compound  symmetry  case  functional  remark  result  measured
chromium germanide (Cr₃Ge)  Pm-3n  -  MS-B86bl  -  theoretical band gap 0.00 eV  band gap = 0 eV (A15, a metal, no gap)
U₂RuGa₈ intermetallic  P4/mmm  uniaxial [001] strain of +2.4%  PBEsol  not the ground state  cell volume per atom 18.0 Å3/atom  unstrained U2RuGa8 (P4/mmm): volume = 18.53 Å³/atom (diffraction)